When Pb₄Cd₂Se₃S₃ in Pmmn (2/2 superlattice) is calculated with HSE06, the theoretical band gap is 1.0 eV. When RhIn2 in Fm-3m is calculated with r2SCAN, the theoretical band gap is 0.0 eV. We ran DSH on Cu₂AlInBr₈ in C2 (2/2 superlattice) and found that its theoretical band gap is 5.1 eV. In experiments on Ta2Si (I4/mcm), the band gap is 0 eV (metallic, no gap). We ran PBEsol+SOC on ditantalum silicide in I4/mcm and found that its theoretical band gap is 0.0 eV. Experimentally, GeP (C2/m) has a band gap of 0.9 eV. We ran HSE06 on tetragonal GeP in I4mm and found that its theoretical band gap is 0.0 eV. We ran GW (G₀W₀@HSE06) on sodium germanate in Cmc2₁ and found that its theoretical band gap is 6.4 eV. When RuCoCuGa in P4mm is calculated with HSE06, the theoretical band gap is 0.0 eV. We ran SG4 on HfZrN in P2/m and found that its theoretical band gap is 0.0 eV. When Sc6SiGeS4 in Pmmn (2 + 2 superlattice) is calculated with HSE06, the theoretical band gap is 0.0 eV. When Fe₂CuCo₂NiCdGa in Pmm2 (1/1 superlattice) is calculated with r2SCAN, the theoretical band gap is 0.0 eV. We ran rMS-RPBEl on Pd2Pb2SeS in Pc (2 + 2 superlattice) and found that its theoretical band gap is 0.0 eV. When an atomically thin sheet of gallium(II) selenide is calculated with r2SCAN+D4, the theoretical band gap is 2.4 eV. When Ni2CuSn in Amm2 is calculated with vdW-DF-cx, the theoretical band gap is 0.0 eV. When La2Ni2SnSiN2 in P21/m (2 + 2 superlattice) is calculated with r2SCAN, the theoretical band gap is 0.0 eV. We ran TM on Cd₃MgSe₂S₂ in R3m (2/2 superlattice) and found that its theoretical band gap is 1.1 eV. Experimentally, InP (F-43m) has a band gap of 1.3 eV (300 K). When rock-salt indium(III) phosphide in Fm3̄m is calculated with HSE06, the theoretical band gap is 0.0 eV. We ran HSE06 on Mg₄SSe₃ in I4̄2m and found that its theoretical band gap is 3.8 eV. We ran HSE06 on ZrTaC₂ in R3̄m (1/1 superlattice) and found that its theoretical band gap is 0.0 eV. We ran MS2 on CsSbTe₂ in R3m and found that its theoretical band gap is 0.8 eV. When VWB₂ in Imm2 is calculated with SCAN, the theoretical band gap is 0.0 eV. We ran LDA on LaScAl₂O₆ in P4/mmm (1/1 superlattice) and found that its theoretical band gap is 2.0 eV. When ZrSnS₂TeSe in Pc (2/2 superlattice) is calculated with rSCAN, the theoretical band gap is 0.0 eV. We ran MN15 on InAl₂GaAs₂Sb₂ in P1 and found that its theoretical band gap is 2.5 eV. When Cu₂C₂N₂SeS in P3m1 (2/2 superlattice) is calculated with B1WC, the theoretical band gap is 3.0 eV.